When NiTe (R-3m) is calculated with LDA, the ΔHf is 0.0 eV/atom. Measurements on NiTe (NiAs type, P63/mmc) find a formation enthalpy of -37.6 kJ/mol, or -0.195 eV/atom (298 K). We ran LDA on InGaAl2P3N (Pm) (remark: doubtful: it includes the strain energy of another functional's geometry) and found that its ΔHf is -0.5 eV/atom. When Mg2BeCd2Te5 (R3m) is calculated with PBE, the ΔHf is -0.5 eV/atom. We ran WC on the (11-20) surface of MgZn4Te5 (R3m) (8.7 Å film) and found that its calculated smallest direct gap is 2.129 eV. We ran optB88-vdW on a neutral Pt vacancy in MgPtO2 (R-3m) (28-atom cell) and found that its DOS within ~0.4 eV of EF is 0.820 states/eV per atom. We ran MACE-MPA-0+D3(BJ) (machine-learned potential) on neutral Ga(In) in InGaS2 (R3m) (28-atom supercell, referenced to the pure elements) and found that its energy of formation is -0.4 eV. When NiO (Fm-3m) is calculated with PBE (remark: not the ground state), the unit-cell edge length a is 4.213 Å. In the lab, it shows a = 4.177 Å (298 K). We ran PBE0@PBE on a sheet of WMoS4 (Cm) (1L) and found that its calculated VBM–CBM gap is 3.0 eV. Experimentally, WMoS4 (alloy, P63/mmc) has a band gap of 2.2 eV (1 layer, 300 K, scanning tunnelling spectroscopy). When the (10-10) face of Ta2NbN3 (P-62c) (13.5 Å slab) is calculated with PBEsol, the surface energy σ is 3.4 J/m2. We ran MACE-MPA-0 (machine-learned potential) on a neutral I vacancy (4-fold site) in CsCu2I3 (Cmcm) (24-atom cell, from the pure elements) (remark: doubtful: it relaxed to a cell whose proportions differ from the given one's by over 8%) and found that its energy of formation is 1.7 eV. We ran r2SCAN on neutral V(Cd) (site 1 of 4) in Cd4Hg2SSe5 (Cm) (36-atom supercell, referenced to the pure elements) and found that its energy of formation is 3.5 eV. When neutral S(i) in PbS2 (I4/mcm) (24-atom cell, S-rich growth conditions) is calculated with RPBE (remark: doubtful: it includes the strain energy of another functional's geometry), the energy of formation is 2.5 eV. When neutral C(i) in TaMoN2 (P-3m1) (32-atom supercell, referenced to the pure elements) is calculated with PBE, the energy of formation is 3.8 eV. We ran revPBE+D3(BJ) on neutral C(i) in tsumoite (BiTe) (supercell of 36 atoms) (remark: doubtful: the moment doesn't fit the electron count, so bands are partly filled on this k-mesh) and found that its calculated ε(lowest unoccupied) − ε(highest occupied) is 0.000 eV. We ran r2SCAN on Ga3AlB2P6 (Cm) and found that its hole conductivity effective mass (directional harmonic mean) is 0.271 m_0, its GH is 74.08 GPa, its Young's modulus (Voigt–Reuss–Hill average) is 179.9 GPa and its highest phonon frequency at q = 0 for the cell used in the calculation is 664.3 1/cm. We ran r2SCAN on Hg2In3GaSe8 (C2) and found that its density is 5.963 g/cm³, its mean nearest-neighbour (NN) spacing is 2.552 Å, its unit-cell edge length a is 8.431 Å, its unit cell dimension b is 11.34 Å, its unit-cell parameter c is 8.434 Å and its lattice angle β of the conventional cell is 90.01 deg. When the (11-20) face of ZrSiC2 (P3m1) (8.2 Å slab) is calculated with r2SCAN (remark: doubtful: the cells may differ in a second way, such as a distortion that only some of them made, so their differences needn't come from the stated change), the ionization potential is 3.6 eV. We ran r2SCAN on InGa3AlBP6 (P1) and found that its unit-cell edge length a is 5.406 Å, its unit cell dimension b is 6.534 Å and its unit-cell parameter c is 7.593 Å. We ran PBE on Mg(Si) (site 1 of 8) in GeSi4 (Cm) (1-in-24 replacement) and found that its unit-cell edge length a is 6.812 Å, its unit cell dimension b is 3.935 Å, its unit-cell parameter c is 16.12 Å, its mean dopant-site bond length (CN = 4) is 2.575 Å and its change in average atomic volume is 1.942 %. We ran r2SCAN on TiAl (C2/m) and found that its unit-cell edge length a is 10.06 Å, its unit cell dimension b is 2.948 Å and its unit-cell parameter c is 4.759 Å. We ran PBEsol on Cl(O) in a sheet of YOI (1-in-8 replacement) (remark: doubtful) and found that its net spin magnetisation per cell is 1 μB. When InAl2PAs2 (I-4m2) is calculated with PBEsol (remark: without LO-TO splitting), the highest Γ-point phonon frequency is 397 1/cm. When the (11-20) surface of MgCdZn2O4 (P3m1) (8.2 Å film) is calculated with LDA, the ionization potential is 6.1 eV. We ran vdW-DF on Hf4CN3 (Pm-3m) and found that its DOS within ~0.4 eV of EF is 0.282 states/eV per atom. We ran r2SCAN on Fe2CoPt2MnNi2 (C2/m) (remark: doubtful: it includes the strain energy of another functional's geometry) and found that its ΔE_mix vs. C2/m Fe2CoPt2Ni3 and C2/m Fe2CoPt2Mn3 is -44.28 meV/atom. When Zn(Al) in In3Al3SbP2As3 (P31m) (1-in-9 replacement) is calculated with r²SCAN+SOC (remark: doubtful: it includes the strain energy of another functional's geometry), the substitution energy E_sub is 1.0 eV. When Bi3SbTe6 (Pm) is calculated with PBE+D3(BJ), the unit-cell edge length a is 7.551 Å, the unit cell dimension b is 4.355 Å, the unit-cell parameter c is 10.39 Å, the density is 7.580 g/cm³, the mean nearest-neighbour (NN) spacing is 3.066 Å and the lattice angle β of the conventional cell is 104.0 deg. When a sheet of MoWTe4 (C2/m) (thickness of 2 layers) is calculated with r²SCAN+rVV10, the electron affinity is 3.8 eV. We ran PBEsol on the (100) surface of Co2NiSi6 (I4/mmm) (3.8 Å film) and found that its surface energy σ is 1.8 J/m2. We ran PBE on the (11-20) surface of Ge3Si (P3m1) (12.0 Å film, hydrogen-capped) and found that its electron affinity is 3.6 eV. We ran PBE on NiPdGe2 (Pmn2_1) and found that its DOS within ~0.2 eV of EF is 0.282 states/eV per atom, its GH is 48.93 GPa and its Young's modulus (Voigt–Reuss–Hill average) is 129.5 GPa. When HfZrSe3Te (P2_1/m) is calculated with PET-OMat-S (machine-learned potential) (remark: doubtful: it includes the strain energy of another functional's geometry), the ΔHf is -1.2 eV/atom.